[SevenNet-l3i5 (machine-learned potential)] W3MoO12 (space group Pmm2, No. 25): volume = 14.5 A^3/atom
[BLYP] CdZn4S5 (space group R3m, No. 160): volume = 22.5 A^3/atom
[r2SCAN] rock-salt TiN (space group Fm-3m): volume = 9.5 A^3/atom [experiment: volume 9.51 Å³/atom (diffraction)]
[r2SCAN] CsVI3 (space group P63/mmc), no spin: volume = 38.3 A^3/atom [experiment: CsVI3 (P63/mmc): volume 38.72 Å³/atom (diffraction)]
[PBE+D3] InGaSb2 (space group P3m1, No. 156): volume = 32.4 A^3/atom
[LDA] PbCdI4 (space group P3m1, No. 156): volume = 36.5 A^3/atom
[SevenNet-l3i5 (machine-learned potential)] Ca3TiCBi2 (space group P-6m2, No. 187): volume = 25.9 A^3/atom
[SevenNet-l3i5 (machine-learned potential)] RbLiTa2O6 (space group R32, No. 155): volume = 12.8 A^3/atom
[MACE-MPA-0 (machine-learned potential)] β-NiZn (space group Pm-3m, No. 221): volume = 12.1 A^3/atom [experiment: volume 12.30 Å³/atom (diffraction)]
[PBEsol] orthorhombic GdScO3: volume = 12.3 A^3/atom [experiment: volume 12.47 Å³/atom (diffraction)]
[MACE-MPA-0+D3(BJ) (machine-learned potential)] CsBaI3 (space group Pnma, No. 62): volume = 48.3 A^3/atom
[PBE+D3(BJ)] Ga2AlB3As6 (space group Amm2, No. 38): volume = 22.4 A^3/atom